First-principles data

1. beta-Zn2V2O7 in C2/m: SevenNet-l3i5 (machine-learned potential) (remark: doubtful: it relaxed to a cell whose proportions differ from the given one's by over 8%) mean atomic volume 13 Å³/atom [experimental value: volume = 12.71 Å³/atom (diffraction)]
2. Cu3Au-type PdAu3: PBE unit cell dimension a 4.100 Å, theoretical density 16.80 g/cm3, average nearest-neighbor distance ⟨d_NN⟩ 2.899 Å